First-principles data

Within AM05, PdAuSn2 in P-3m1 (remark: doubtful) is found to have a mean Fermi velocity ⟨v_F⟩ of 9.306 10⁵ m/s.
Within DFT-HSE06, Pb3ZnSTeSe2 in Amm2 is found to have a volume per atom of 30.2 Å3/atom.
Within DFT-PBEsol, MgLaCuP2 in P3m1 is found to have a directionally averaged hole effective mass (harmonic mean) of 0.385 mₑ, a G_VRH of 45.11 GPa, a VRH Young's modulus of 114.6 GPa, a C11 of 152.6 GPa and a C12 of 46.66 GPa.
Within DFT-HSE06, Ga5As4Sb in I-4m2 is found to have a calculated VBM–CBM gap of 0.92 eV.
Within HSE06+D3(BJ), ZrTiVS6 in Cm is found to have a volume per atom of 18.8 Å3/atom.
Zr6PtPd in Pm-3 was studied in DFT-r2SCAN, where its calculated VBM–CBM gap equals 0.00 eV.
TiTaNbIr in F-43m (-0.5% biaxial strain in the (001) plane) was studied in DFT-r2SCAN, where its volume per atom equals 16.1 Å3/atom.
Within DFT (LDA), Pb2P2Te5 in P-3m1 is found to have a lowest zone-centre optic mode frequency (negative when imaginary) of 34.81 cm-1.
Sc2Se3 in R-3c was studied in DFT-r2SCAN, where its formation energy equals -1.94 eV atom⁻¹.
Li4SrAs2 in R-3m was studied in DFT-PBEsol, where its average electron effective mass equals 0.37 mₑ.
Within r2SCAN+SOC, Sn4AsI2Br3 in C2/m (remark: doubtful: it includes the strain energy of another functional's geometry) is found to have an excess enthalpy over a mechanical mixture of C2/m Sn4AsI5 and C2/m Sn4AsBr5 of 1.688 meV atom⁻¹.
Li2SiF6 in P-31m was studied in DFT-PBEsol (remark: without LO-TO splitting), where its maximum zone-center phonon frequency (no LO-TO splitting) equals 693 cm-1.
NiCd in Pnma was studied in DFT-HSE06, where its calculated VBM–CBM gap equals 0.00 eV.
In experiments on Zr2N2Se (P63/mmc) at ambient pressure, a = 3.64, c = 13.164 Å. Zr2N2Se in P6_3/mmc (at 8 GPa) was studied in DFT-HSE06, where its cell length a equals 3.589 Å, its lattice parameter c equals 12.98 Å, its ρ equals 6.642 g/cc, its mean nearest-neighbor separation equals 2.262 Å, its shortest Se nearest-neighbour distance equals 2.849 Å and its distance from selenium to the furthest atom in its first coordination sphere equals 3.155 Å.
Within HISS+SOC, La3GeTe2 in P-3m1 is found to have an electronic density of states near the Fermi level (within about 0.2 eV) of 0.322 states/eV per atom.
Mo5Ir in Cmmm was studied in DFT-r2SCAN, where its ρ equals 12.01 g/cc, its mean nearest-neighbor separation equals 2.687 Å, its cell length a equals 4.457 Å, its lattice parameter b equals 9.372 Å, its lattice parameter c equals 4.447 Å and its average of the 8 shortest interatomic distances from the Mo site equals 2.714 Å.